Hf$_8$C$_5$N (#21); PBE; electronic density of states near the Fermi level (within about 0.4 eV): 0.358 states/eV per atom; mixing enthalpy with respect to I4/mmm Hf$_4$N$_3$ and I4/mmm Hf$_4$C$_3$: -15.01 meV per atom
SnGeSi$_4$ (#44), neutral missing silicon atom (VSi) (next to 2 Ge and 2 Si), 30 atoms per supercell, pure elements as reference; revPBE (remark: doubtful: it includes the strain energy of another functional's geometry); E$_{form}$: 2.79 eV
TiHf$_2$C$_3$(10-10) surface (#164), 11.2 Å slab; r²SCAN; work function Φ: 3.58 eV
SnHfO$_4$(100) surface (#65), 10.1 Å slab; HSE06@PBE; calculated lowest direct band-gap energy E$_{dir}$: 3.044 eV
GaInSb$_2$ (#156); SevenNet-0 (machine-learned potential); single-crystal elastic constant C44: 12.40 GPa; Voigt-Reuss-Hill Poisson ratio ν$_{VRH}$: 0.343; calculated Vickers hardness (empirical relation): 1.893 GPa; polycrystalline P-wave velocity: 3.135 km s⁻¹; aggregate shear-wave velocity V$_S$: 1.532 km s⁻¹; Debye characteristic temperature from elastic data: 159.3 K
GaAlBAs3 (P3m1), neutral Ga vacancy, 24-atom cell, from the pure elements; r²SCAN; E$_{form}$: 3.12 eV
AlGa$_2$P$_3$(100) surface (#119), 7.7 Å slab; PBEsol; EA: 4.32 eV
NbMoS2Se2 (Pm), sheet, 2 layers; PBE+D3(BJ); electronic density of states near the Fermi level (within about 0.2 eV): 0.452 states/eV per atom
C54 titanium disilicide(001) surface (#70), 10.7 Å slab; PBE; mean NN distance: 2.525 angstrom; film thickness (nucleus to nucleus): 8.577 angstrom; smallest interatomic separation: 2.497 angstrom
CdBa$_3$F$_8$ (#6), substitutional lutetium on the barium site (LuBa) (site 1 of 3), site fraction 1/6; PBEsol (remark: doubtful); substitution energy: 0.17 eV
rutile CrO2 (P42/mnm), Al substituting for Cr, 1 in 8; SCAN; electronic density of states near the Fermi level (within about 0.4 eV): 0.263 states/eV per atom; spin polarization near the Fermi level: 99.79 %; total magnetic moment per cell: 13 μ_B; largest on-site spin moment: 2.213 μ_B
MgSiO3 (C2/m); LDA; lattice parameter a: 12.32 angstrom; unit-cell parameter b: 2.883 angstrom; c: 5.569 angstrom
AlGa$_2$PAs$_2$ (#44), neutral phosphorus on the arsenic site (PAs), 30 atoms/cell; AM05; calculated largest gap near E$_F$: 1.486 eV; calculated energy of the lowest unoccupied state relative to the highest occupied state: 1.486 eV
indium metaphosphate (InP$_3$O$_9$) (#9); PBE; conduction-band effective mass: 0.62 m_0
Ba2LiOsO6 (Fm-3m); PBE; largest on-site spin moment: 0.236 μ_B
tungsten carbide (WC) (#160), neutral carbon self-interstitial (C$_\text{i}$), 28 atoms/cell; rev-vdW-DF2 (remark: doubtful: the result may have an error that comes from the set-up or the analysis); maximum change in position of a host atom: 1.264 angstrom
Al$_4$InP$_3$As$_2$ (#160), neutral missing aluminum atom (VAl) (site 1 of 4), 40 atoms per supercell, pure elements as reference; revTPSS (remark: doubtful: it includes the strain energy of another functional's geometry); E$_{form}$: 3.88 eV
Si$_2$GeO$_6$ (#21); MACE-MPA-0+D3(BJ) (machine-learned potential); volume: 14.6 Å^3/atom
Ir$_2$Co(001) surface (#15), 8.6 Å slab; r²SCAN (remark: doubtful); work function Φ: 5.30 eV
stishovite (SiO2) (P42/mnm), (100) surface, 6.4 Å film; PBEsol; surface energy per unit area: 1.58 J/m^2; vs experiment: SiO2 (phase not stated): mean surface energy 0.287 J/m²
Ti$_6$CN$_5$ (#2), substitutional boron on the nitrogen site (BN) (site 1 of 3), site fraction 1/10; r²SCAN; lattice parameter a: 3.016 angstrom; unit-cell parameter b: 5.235 angstrom; c: 7.980 angstrom; average distance from the dopant site to its 6 nearest neighbors: 2.144 angstrom; relative change in volume per atom: 1.438 %
Au$_2$SrO$_4$ (#88), substitutional rubidium on the strontium site (RbSr), site fraction 1/4; RPBE; total magnetic moment per cell: 1 μ_B; largest on-site spin moment: 0.082 μ_B
Zn$_3$MgHg$_2$Se$_6$ (#1); MACE-MPA-0 (machine-learned potential); ΔH$_f$: -0.63 eV atom⁻¹
Al$_5$InSb$_6$ (#3); PBEsol; lattice parameter a: 6.229 angstrom; unit-cell parameter b: 6.232 angstrom; c: 9.819 angstrom
tungsten ditelluride (WTe$_2$) (#160); PBE; calculated energy gap: 0.89 eV; vs experiment: WTe2 (1T' monolayer, Pmn21): band gap 0.06 eV (monolayer, film, doped, ARPES)
CoFeB$_2$(100) surface (#31), 7.5 Å slab; MACE-MPA-0 (machine-learned potential); surface energy per unit area: 2.74 J/m^2
WMo$_2$O$_9$ (#65); r²SCAN+rVV10 (remark: doubtful: the gap is so narrow that the bands may be inverted); conduction-band effective mass: 0.23 m_0
GeSiO4 (P21), (001) surface, 7.1 Å film; PBE; mean NN distance: 1.649 angstrom; film thickness (nucleus to nucleus): 6.798 angstrom; smallest interatomic separation: 1.637 angstrom
MoNbS$_3$Se, two-dimensional (2D) nanosheet; WC (remark: doubtful); work function Φ: 5.99 eV
Pt$_2$Mo, (001)-cut slab, thickness ≈ 12 Å; r²SCAN+rVV10; work function Φ: 5.63 eV
MoSeTe (#160), two-dimensional (2D) nanosheet, thickness 1 layer; PBE+rVV10L (remark: doubtful); EA: 4.15 eV
MnCuSb (#119); PBEsol; electronic density of states near the Fermi level (within about 0.4 eV): 0.432 states/eV per atom; largest on-site spin moment: 3.779 μ_B; vs experiment: MnCuSb (cubic half-Heusler, F-43m): ordered moment 3.95 μB (for Mn)